{"compound": "CoWP", "space_group": "Pnma", "system": "+5.4% shear deformation between [001] and [100]", "method": "PBEsol", "remark": "doubtful: the average over energy may be far from the value at the Fermi level itself, and can even change the other way", "DOS within ~0.4 eV of EF [states/eV per atom]": 0.618}
{"compound": "Y6FeCo2Ni15", "space_group": "R3m", "method": "PBE", "lattice constant a [angstrom]": 4.977, "c-axis length [angstrom]": 48.48}
{"compound": "Ba3ZrTi2O9", "space_group": "P4mm", "system": "ε_[001] = -1%, uniaxial", "method": "r2SCAN", "V/N [A^3/atom]": 13.5}
{"compound": "Na2Mn3TaO8", "space_group": "P63mc", "method": "PBE+U", "magnetic moment [Bohr magnetons per atom]": 0.86}
{"compound": "Mg2AlTaO6", "space_group": "Fm-3m", "method": "PBEsol", "remark": "doubtful", "hole eff. mass (directional harmonic avg.) [m0]": 1.390}
{"compound": "Sc3RuC4", "space_group": "Immm", "method": "SevenNet-0 (machine-learned potential)", "V/N [A^3/atom]": 11.7, "lab value": "volume 11.51 Å³/atom (293 K, diffraction)"}
{"compound": "CoRh2O4", "space_group": "Fd-3m", "system": "(001)-plane biaxial strain: -1%", "method": "r2SCAN", "remark": "doubtful", "hole eff. mass (directional harmonic avg.) [m0]": 1.591}
{"compound": "PtNi3SiGe3", "space_group": "Pm", "method": "PBEsol", "V/N [A^3/atom]": 13.6}
{"compound": "hexagonal diamond Si", "space_group": "P63/mmc", "method": "PBE", "isotropic shear modulus μ (Hill approximation) [GPa]": 61.80, "VRH Young's modulus [GPa]": 150.5, "ΔE vs. the cubic diamond phase [meV/atom]": 10.81, "νH": 0.218, "calculated Vickers hardness (empirical relation) [GPa]": 9.332, "lab value": "Si (Fd-3m): shear modulus 66.6 GPa (isotropic aggregate from single-crystal elastic data), Young's modulus 165 GPa (single crystal, whisker), Vickers hardness 11.7 GPa (175 g load); Si (diamond cubic, Fd-3m): Poisson's ratio 0.28 (300 K, (100) orientation)"}
{"compound": "Sr2PdO3", "space_group": "Immm", "system": "ε_[001] = +1%, uniaxial", "method": "PET-OMat-S+D3(BJ) (machine-learned potential)", "V/N [A^3/atom]": 15.1, "lab value": "unstrained Sr2PdO3 (Immm): volume 15.05 Å³/atom (diffraction)"}
{"compound": "CdSn3O4", "space_group": "Cm", "system": "fixed CdZn3O4 cell", "method": "PBE", "theoretical Eg (direct) [eV]": 0.675}
{"compound": "CdZnW2O8", "space_group": "P2", "system": "ε_[100] = -1.2%, uniaxial", "method": "PBE", "electron effective mass m* [m0]": 1.67}
{"compound": "GeSb2Te4", "system": "sheet", "method": "PBE", "enthalpy of formation [eV/atom]": -0.10}
{"compound": "cubic BaZrO3", "space_group": "Pm-3m", "system": "+1.6% biaxial strain in the (110) plane", "method": "PBE", "remark": "doubtful", "low-frequency dielectric constant": 103.4, "lab value": "unstrained BaZrO3 (perovskite, Pm-3m): static permittivity 40 (ceramic)"}
{"compound": "PbMn2SeTe2", "space_group": "Imm2", "method": "PBEsol", "theoretical band gap [eV]": 0.00}
{"compound": "SnZn3O4", "space_group": "Imm2", "method": "PBE+D3(BJ)", "remark": "doubtful: it includes the strain energy of another functional's geometry", "enthalpy of formation [eV/atom]": -1.18}
{"compound": "TiSi3O8", "space_group": "P3m1", "method": "r²SCAN+rVV10", "hole eff. mass (directional harmonic avg.) [m0]": 1.489}
{"compound": "Hf2N", "space_group": "P42/mnm", "system": "(001)-plane biaxial strain: +2.4%", "method": "SevenNet-l3i5 (machine-learned potential)", "min. optical phonon freq. at Γ (imag. as negative) [cm^-1]": 30.55}
{"compound": "AuScSe2", "space_group": "P3m1", "method": "PBE", "remark": "doubtful: it relaxed to a cell whose proportions differ from the given one's by over 8%", "V/N [A^3/atom]": 28.0}
{"compound": "alpha-quartz SiO2", "system": "(0001)-plane biaxial strain: -1.5%", "method": "HSE06@PBE", "theoretical Eg (direct) [eV]": 7.895, "lab value": "unstrained SiO2 (P42/mnm): optical gap 8.75 eV (single crystal, 290 K, optical absorption threshold)"}
{"compound": "RhTe2", "space_group": "Pnnm", "system": "ε_[010] = +0.5%, uniaxial", "method": "PBEsol", "remark": "doubtful: the average over energy may be far from the value at the Fermi level itself, and can even change the other way", "DOS within ~0.2 eV of EF [states/eV per atom]": 0.732}
{"compound": "HgZnTe2", "space_group": "P3m1", "method": "PBE", "V/N [A^3/atom]": 33.1}
{"compound": "VN", "space_group": "P63mc", "method": "PBE", "V/N [A^3/atom]": 10.7, "lab value": "VN (Fm-3m): volume 8.79 Å³/atom (diffraction)"}
{"compound": "CSi3", "space_group": "Pm", "method": "SevenNet-l3i5 (machine-learned potential)", "min. optical phonon freq. at Γ (imag. as negative) [cm^-1]": 96.34}
{"compound": "AlB2N3", "space_group": "Cm", "method": "PBE", "theoretical Eg (direct) [eV]": 2.812}
{"compound": "PbSb2O6-type SrSb2O6", "space_group": "P-31m", "method": "LDA", "theoretical Eg (direct) [eV]": 3.181}
{"compound": "Rb2KFe2F7", "space_group": "I4/mmm", "method": "PBE+U", "lattice constant a [angstrom]": 4.276, "c-axis length [angstrom]": 21.91}
{"compound": "double perovskite Cs2AgInF6", "space_group": "Fm-3m", "system": "+3% uniaxial strain along [001], other dimensions held", "method": "r2SCAN", "theoretical Eg (direct) [eV]": 2.580}
{"compound": "TaNb3Co12", "space_group": "Pmm2", "method": "PBEsol", "enthalpy of formation [eV/atom]": -0.24}
{"compound": "Ti2Si3C5", "space_group": "R3m", "system": "+3% biaxial strain in the (0001) plane", "method": "PBE", "hole eff. mass (directional harmonic avg.) [m0]": 1.686, "strain-induced change in total energy [meV/atom]": 24.80, "average in-plane stress (tensile positive) [GPa]": 10.94}
{"compound": "ferberite (FeWO4)", "method": "r2SCAN", "theoretical band gap [eV]": 0.00}
{"compound": "AuCuIn2Sn4", "space_group": "P-3m1", "system": "-0.8% biaxial strain in the (10-10) plane", "method": "PET-OMat-S (machine-learned potential)", "strain-induced change in total energy [meV/atom]": 0.395, "average in-plane stress (tensile positive) [GPa]": -0.262}